Calculated properties

At the rev-vdW-DF2 level, ordered MoS₁.₅Se₀.₅ (Pmc2₁, No. 26) shows a V/N of 18.9 Å^3/atom.
At the PET-MAD-S 1.6 (machine-learned potential) level, Be3TlPBi2 (P-6m2) shows a V/N of 22.0 Å^3/atom.
According to DFT-PBE, CoCuAl₃ (I4mm, No. 107) (-1% equibiaxial strain in (001)) has a V/N of 13.2 Å^3/atom.
Experiment gives HfO2 (P21/c) at ambient pressure a volume of 11.53 Å³/atom (diffraction). At the PET-OMAD-S (machine-learned potential) level, HfO₂ (P4₂/nmc, No. 137) (at 10 GPa) shows a V/N of 10.4 Å^3/atom.
At the DFT (LDA) level, Si2GeSn (Pmma) (-0.8% uniaxial strain along [100]) shows a V/N of 23.3 Å^3/atom.
When BP (F-43m) is measured, the volume is 11.77 Å³/atom (diffraction). At the PET-OMAD-S (machine-learned potential) level, wurtzite BP shows a V/N of 11.6 Å^3/atom.
At the DFT-PBEsol level, CuGaPCl (I2₁2₁2₁, No. 24) shows a V/N of 20.1 Å^3/atom.
In experiments on unstrained Si3N4 (P63/m), the volume is 10.40 Å³/atom (295 K, diffraction). According to PBEsol+D3(BJ), beta-Si₃N₄ (-0.5% equibiaxial strain in (0001)) has a V/N of 10.3 Å^3/atom.